With rev-vdW-DF2, we obtain for a 2D sheet of Cd1 O4 Pb3 (space group P4mm, tetragonal) (2L) a hole mass (harmonic mean over directions) of 0.658 m_e.
With PBE, we obtain for the (010) surface of Pb2 Si1 (space group Imm2, orthorhombic) (film 13.9 angstroms in thickness) (remark: doubtful: the cells may differ in a second way, such as a distortion that only some of them made, so their differences needn't come from the stated change) a mean distance to the nearest neighbour of 2.748 Å, a distance between the film's outermost nuclei of 9.478 Å and a shortest distance between two atoms of 2.422 Å.
With PBEsol, we obtain for Pb substituting for Bi in BiFe2AlO6 (space group R3) (1 in 4) a net spin moment of the cell of 3 μB and a largest spin moment on one atom of 3.644 μB.
With PBEsol, we obtain for Al2 Ta1 Ti1 (space group Pmmm, orthorhombic) a lattice constant a of 2.812 Å, a lattice constant b of 4.069 Å and a lattice constant c of 5.606 Å.
With HSE06@PBE, we obtain for the (11-20) surface of delafossite AgAlO2 (space group R-3m) (4.4 Å film) a calculated band gap of 2.78 eV. Experiment gives bulk AgAlO2 (3-layer polytype, R-3m) a band gap of 3.2 eV (powder, diffuse reflectance).
Calculations on Pb incorporated on the Ga sublattice in Fe3 Ga1 O6 (space group R3, rhombohedral) (1 of 4 replaced) with LDA yield a net spin moment of the cell of 19 μB and a largest spin moment on one atom of 3.925 μB.
With r2SCAN, we obtain for Li incorporated on the Ga sublattice in Fe1 Ga1 (space group Pm-3m, cubic) (1 of 16 replaced) a lattice constant a of 2.953 Å, a mean distance from the doped site to its 8 nearest neighbours of 2.667 Å and a change in volume per atom of 1.708 %.
With PBE, we obtain for the (001) surface of Al2 Cu1 (space group Immm, orthorhombic) (film 8.3 angstroms in thickness) (remark: doubtful: it includes the strain energy of another functional's geometry) a surface energy of 0.88 J/m2.
Calculations on Al2 As1 In4 P5 (space group Pm, monoclinic) with PBEsol yield a volume of 24.0 Å³/atom.
Calculations on Bi1 Ni2 Sb1 (space group P-6m2, hexagonal) with PBE yield a density of states within about 0.4 eV of the Fermi level of 0.584 states/eV per atom.
Calculations on the (010) surface of O4 Ti1 V1 (space group Cmmm, orthorhombic) (film 6.5 angstroms in thickness) with PBEsol yield a surface energy of 0.34 J/m2.
With PBEsol, we obtain for Sb incorporated on the Se sublattice in a sheet of Pt1 Se2 (4.17% Sb doping) a density of states within about 0.4 eV of the Fermi level of 0.165 states/eV per atom.
With MACE-MPA-0 (machine-learned potential), we obtain for Si incorporated on the As sublattice in As1 Nb2 P1 (space group Imm2, orthorhombic) (1 of 9 replaced) a substitution energy of 0.42 eV.
With AM05, we obtain for TaSi3C4 (space group P3m1) (remark: doubtful) a density of states within about 0.4 eV of the Fermi level of 0.227 states/eV per atom.
Calculations on Al2 As2 In3 Sb3 (space group Imm2, orthorhombic) with PBE yield a volume of 31.1 Å³/atom.
Calculations on the (001) surface of rock-salt SnSe (film 14.9 angstroms in thickness) with PBEsol yield an electron affinity of 4.00 eV. Experiment gives SnSe (orthorhombic (GeS-type, Pnma)) an electron affinity of 4.03 eV ((100) face, photoemission plus optical absorption).
With PBEsol, we obtain for the (0001) surface of hcp Ru (space group P63/mmc) (4.2 Å film) a mean distance to the nearest neighbour of 2.512 Å, a distance between the film's outermost nuclei of 1.974 Å and a shortest distance between two atoms of 2.512 Å.
Calculations on Mn incorporated on the Co sublattice in Co3 Fe5 (space group Im-3m, cubic) (1 of 12 replaced) with PBEsol yield a lattice constant a of 5.603 Å, a mean distance from the doped site to its 8 nearest neighbours of 2.425 Å and a change in volume per atom of 0.006 %.
Calculations on the (001) surface of Mo5 W2 (space group C2/m, monoclinic) (film 10.5 angstroms in thickness) with r2SCAN+SOC yield a density of states within about 0.2 eV of the Fermi level of 0.813 states/eV per atom.
With PBEsol, we obtain for the (010) surface of Ni2GeSi (space group Pmn21) (15.7 Å film) a mean distance to the nearest neighbour of 2.300 Å, a distance between the film's outermost nuclei of 14.86 Å and a shortest distance between two atoms of 2.243 Å.
Calculations on a 2D sheet of I1 O1 Y1 (space group P4/nmm, tetragonal) (1L) with HSE06@PBE yield a calculated smallest direct gap of 5.092 eV.
Calculations on P incorporated on the C sublattice in C1 N1 V2 (space group P4/mmm, tetragonal) (1 of 8 replaced) with PET-MAD-S 1.6 (machine-learned potential) yield a substitution energy of 1.40 eV.
Calculations on a neutral Sb vacancy in Al2AsSb (space group P3m1) (36-atom cell, from the pure elements) with MACE-MPA-0 (machine-learned potential) yield a defect formation energy of 2.48 eV.
With revPBE, we obtain for C2 N3 Nb3 W2 (space group P3m1, trigonal) a density of states within about 0.4 eV of the Fermi level of 0.166 states/eV per atom.